CrNbSe4, atomically thin sheet by GGA-PBEsol -> magnetization M 0.39 μB/atom
NiIn2 (space group I4/mcm, #140) by GGA-PBEsol -> DOS within ~0.4 eV of E_F 0.516 states/eV per atom
Hg6SSe2Te3 (space group P3m1, #156) by PBE0 -> computed maximum gap around the Fermi energy 0.564 eV, computed HOMO-LUMO gap 0.564 eV
HfTiS2Se2 (space group P2/m, #10), atomically thin sheet, 2-layer by r2SCAN+D3(BJ) -> cleavage energy E_cl 0.39 J/m2
Ir2RhCo9 (space group P-62m, #189) by PET-OMat-S (machine-learned potential) -> B_0 198 GPa
Ag4Br3Cl (space group Pm-3m, #221) by GGA-PBE -> static ε_r 21.1
rock-salt SrTe (space group Fm-3m), (110) surface, 7.0 Å film by HSEsol -> computed bandgap 1.66 eV [expt.: bulk SrTe (Fm-3m): smallest direct gap = 3.6 eV (optical spectroscopy)]
α-MoO3 (space group Pnma), sheet, 2 layers by DFT-LDA -> IP 8.55 eV [expt.: MoO3 (Pnma): ionisation energy = 9.5 eV]
Cd2Zn4S5Se (space group P3m1, #156), Ag-for-Cd substitution (Ag_Cd) (next to 1 S and 3 Se), 1 in every 6 substituted by GGA-PBEsol -> cell length a 3.868 Å, length of lattice vector c 19.60 Å, average of the 4 shortest interatomic distances from the doping site 2.509 Å, ΔV_atom/V_atom -0.996 %
In2PSb (space group R-3m), (11-20) surface, 8.0 Å film by GGA-PBE -> average nearest-neighbour interatomic distance 2.760 Å, slab thickness d between the centres of the outermost atoms 6.337 Å, shortest nearest-neighbor distance 2.573 Å
Al2AsP(11-20) surface (space group P3m1, #156), 7.9-Å-thick slab by DFT-LDA -> computed E_g^dir 1.809 eV
NaLiTaNbO6 (space group R3), Co substituting for Li, 1 in 4 by HSEsol -> computed HOMO-LUMO gap 0.825 eV, net magnetic moment of the simulation cell (spin only) 2 Bohr magnetons, highest spin moment of any atom 2.107 Bohr magnetons
zinc blende AlP (space group F-43m, #216), Ga-for-Al substitution (Ga_Al), 1 in every 16 substituted by GGA-PBE (remark: doubtful) -> substitution energy 0.43 eV
1T-PtS2, atomically thin sheet, layer number N = 1 by DFT-LDA -> CBM depth below vacuum 4.86 eV
WMoSeSTe2 (space group P3m1, #156), P-for-Se substitution (P_Se), 1 in every 4 substituted by rev-vdW-DF2 -> substitution energy 0.94 eV
CaCuP (space group P63/mmc, #194), Mg-for-Cu substitution (Mg_Cu), 1 in every 8 substituted by GGA-PBE (remark: doubtful) -> DOS within ~0.4 eV of E_F 0.228 states/eV per atom